Calculated properties

HSE06 predicts that C8H4Cr2Te8P2 (space group Cmce) (remark: doubtful) has an electron band mass of 0.60 m₀.
TM predicts that CrNi2 (space group Pnma) (remark: doubtful: it includes the strain energy of another functional's geometry) has an E_f of 0.06 eV atom⁻¹.
PBEsol gives Rb2PbHfSe4 (space group P2/m) a frequency of the lowest Γ-point optical mode (negative values denote imaginary frequencies) of 40.48 1/cm.
rev-vdW-DF2 gives gamma-MnS (space group P63mc) (spins parallel) a net magnetization of 2.46 μB/atom.
TM predicts that FePt5 (space group P4/mmm) (spins parallel) has a net magnetization of 0.58 μB/atom.
rVV10 gives C6H12O6Re2S2 (space group P-1) (at 2 GPa) (remark: doubtful) an electron band mass of 2.67 m₀.
MS0 predicts that Hf3IrAu2Al3 (space group P-62m) (at 4 GPa) has a DOS within ~0.2 eV of EF of 0.444 states/eV per atom.
r2SCAN+rVV10 predicts that MnS6F2 (space group C2/m) (-1.2% biaxial strain in the (010) plane) has a cell volume per atom of 18.2 Å³ per atom.
r2SCAN predicts that ZrTa4Mo (space group Amm2) (+1.5% biaxial strain in the (010) plane) has a unit-cell parameter a of 4.816 Å, a b of 3.231 Å, a lattice parameter c of 14.27 Å, a ρ of 13.63 g/cc, an average distance from each atom to its closest neighbor of 2.791 Å and a minimum first-shell distance around Ta of 2.762 Å.
MACE-MPA-0 (machine-learned potential) gives Ti5B6 (space group Cmmm) a cell volume per atom of 9.9 Å³ per atom.
r2SCAN predicts that Ti3C2Si MAX phase (+1.5% shear strain between [11-20] and [0001]) has a calculated band-gap energy of 0.00 eV. In experiments on unstrained Ti3C2Si (P63/mmc), the band gap is 0 eV (a metal, no gap).
SCAN+rVV10 gives La5As4Bi (space group I4/mmm) a cell volume per atom of 30.7 Å³ per atom.
PET-OMat-S (machine-learned potential) gives FeRu5Si4 (space group P4/mmm) (remark: not the ground state) a cell volume per atom of 12.8 Å³ per atom.
PBEsol gives Zr4SnC2Se (space group P-6m2) a frequency of the lowest Γ-point optical mode (negative values denote imaginary frequencies) of 75.84 1/cm.
LDA predicts that Cd6SSeTe4 (space group Cm) has a calculated band-gap energy of 0.63 eV.
r2SCAN+rVV10 gives Sr4In2Zn6Sn3Ge5 (space group Fmm2) (-1.5% biaxial strain in the (001) plane) an E(ε) − E(0) of 4.133 meV per atom and a direction-averaged in-plane stress σip (positive for tension) of -2.013 GPa.
MS2 gives PdSeBr (space group C2/m) (on the lattice of PdSBr) an electron band mass of 0.41 m₀.
r2SCAN gives HfNb2P (space group Cmcm) (at 5 GPa) a DOS within ~0.2 eV of EF of 0.402 states/eV per atom.
r2SCAN gives Zr4HfSiN2 (space group P-6m2) (+2.4% biaxial strain in the (0001) plane) a DOS within ~0.2 eV of EF of 0.625 states/eV per atom, an E(ε) − E(0) of 16.53 meV per atom and a direction-averaged in-plane stress σip (positive for tension) of 6.289 GPa.
MACE-MPA-0 (machine-learned potential) gives SbInSeTe2 (space group R3m) (remark: doubtful: it includes the strain energy of another functional's geometry) an E_f of -0.27 eV atom⁻¹.
v2-sregTM predicts that HfSe (space group P63/mmc) has a DOS within ~0.2 eV of EF of 0.264 states/eV per atom and an average electron speed at the Fermi level of 5.262 10⁵ m/s.
OFR2 predicts that MnFeSi2 (space group Fm-3m) has a cell volume per atom of 10.3 Å³ per atom.
r2SCAN gives CsHI2 (space group I4/mcm) a calculated band-gap energy of 4.22 eV.
PET-OMat-S (machine-learned potential) gives ZnMoO4 (space group Cmcm) (remark: without LO-TO splitting) a highest-frequency Γ mode without LO–TO splitting of 863 1/cm. In experiments on ZnMoO4 (P2/c), the highest zone-centre phonon is 878 cm⁻¹ (powder, FT-Raman).